| crystal | space group | system | method | remark | result | observed |
|---|---|---|---|---|---|---|
| Cu2ZnGeTe4 | I-4 | - | HSE06 + spin-orbit coupling | - | undoped Seebeck coefficient (300 K) -110 μV/K; undoped Seebeck coefficient (600 K) -56 μV/K; undoped Seebeck coefficient (900 K) -26 μV/K | - |
| MgCoO2 | No. 11 | calculated at 300 K | r²SCAN+U | - | lattice thermal conductivity 14 W/(m K); isotopically pure lattice thermal conductivity 15 W/(m K); lattice thermal conductivity in 100 nm grains 8.6 W/(m K); lattice thermal diffusivity 4.2 mm²/s; isochoric heat capacity 3.43 MJ/(m³ K); heat capacity weighted anharmonic linewidth percent of frequency 1.4 | - |
| Mg2Mn3CrS8 | No. 12 | - | DFT (r2SCAN) | without LO-TO splitting | highest zone-center phonon 378 cm⁻¹ | - |
| ZnAlBS4 | I-4 | at 300 K | DFT (r2SCAN) | - | lattice thermal conductivity within one 100 nm grain (a) 5.0 W/(m K); lattice thermal conductivity within one 100 nm grain (b) 5.0 W/(m K); lattice thermal conductivity within one 100 nm grain (c) 6.1 W/(m K) | - |
| Pb3Fe2F12 | P-1 | - | r²SCAN+U and HSE06 | - | electronic permittivity 2.97; ionic permittivity 19.0; refractive index 1.72; birefringence 0.031; reflectance below the gap 0.071; electronic polarisability 22.7 Å³ per formula unit | - |
| Ag2InGaTe4 | No. 82 | mobile electrons | HSE06 + spin-orbit coupling | - | Seebeck coefficient at 300 K (doping 1e+18 per cm³) -194 μV/K; Seebeck coefficient at 300 K (doping 1e+19 per cm³) -63 μV/K | - |
| zinc-blende indium nitride | - | - | DFT (r2SCAN) | - | strongest Raman line 459 cm-1 | - |
| pyrochlore Tl2Pt2O7 | - | mobile electrons | HSE06 + spin-orbit coupling | - | highest power factor over relaxation time (300 K) 2.7 ×10¹⁰ W/(m K² s); highest power factor over relaxation time (600 K) 7.2 ×10¹⁰ W/(m K² s); highest power factor over relaxation time (900 K) 13 ×10¹⁰ W/(m K² s) | - |
| Ba2SrIn2As4 | No. 12 | - | HSE06 + spin-orbit coupling | - | undoped conductivity over relaxation time (600 K) 0.0060 ×10¹⁸ per Ω m s; undoped conductivity over relaxation time (900 K) 0.12 ×10¹⁸ per Ω m s | - |
| Mg6ZrO8 | No. 225 | positive charge carriers (holes) | HSE06 + spin-orbit coupling | - | Seebeck coefficient at 300 K (doping 1e+18 per cm³) 802 μV/K; Seebeck coefficient at 300 K (doping 1e+19 per cm³) 603 μV/K; Seebeck coefficient at 300 K (doping 1e+20 per cm³) 405 μV/K; Seebeck coefficient at 300 K (doping 1e+21 per cm³) 206 μV/K | - |
| Hg2ZnS3 | Cmc21 | - | DFT (r2SCAN) | - | mean on site force constant (Hg) 66 N/m; mean on site force constant (Zn) 103 N/m; mean on site force constant (S) 124 N/m | - |
| FeTh2Se5 | No. 15 | - | DFT (r2SCAN) | - | mean on site force constant (Fe) 53 N/m; mean on site force constant (Th) 133 N/m; mean on site force constant (Se) 98 N/m | - |
| Ir2Si | Pnma | - | DFT (r2SCAN) | - | mean linear thermal expansion (100 K) 4.4 ppm/K; mean linear thermal expansion (200 K) 6.4 ppm/K; mean linear thermal expansion (300 K) 7.0 ppm/K; mean linear thermal expansion (400 K) 7.3 ppm/K; mean linear thermal expansion (500 K) 7.4 ppm/K; mean linear thermal expansion (700 K) 7.6 ppm/K | linear thermal expansion coefficient = 9.37 10⁻⁶/K (powder, 298 to 1373 K, high-temperature X-ray diffraction) |
| MgHg2CdTe4 | I-42m | - | r²SCAN + spin-orbit coupling | The undoped crystal's own electrons and holes change the coefficient by 10 μV/K or more up to 10¹⁸ per cm³ at 600 K and up to 10¹⁹ at 900 K, and the second set's often at heavier doping and lower temperature too. Those values, of which some even have their sign reversed, hang on the gap, and on giving electrons and holes the same relaxation time. r2SCAN usually makes a gap too narrow. HSE06 gives these bands a gap of 0.85 eV | undoped Seebeck coefficient with scattering by density of states (300 K) -836 μV/K; undoped Seebeck coefficient with scattering by density of states (600 K) -408 μV/K; undoped Seebeck coefficient with scattering by density of states (900 K) -267 μV/K | - |
| BaLaSe2F | No. 129 | - | r²SCAN+rVV10 and r²SCAN | - | strongest infrared line 203 cm-1; strongest infrared line's intensity 398 km/mol; total infrared intensity 1488 km/mol; highest polar longitudinal frequency 344 cm-1 | - |
| FeAl2TeO8 | Cmmm | at 300 K | r²SCAN+U | - | cubic forces at classical thermal displacements percent of harmonic 11; four phonon percent of heat carrying phonons scattering 3; tunnelling percent of conductivity 1 | - |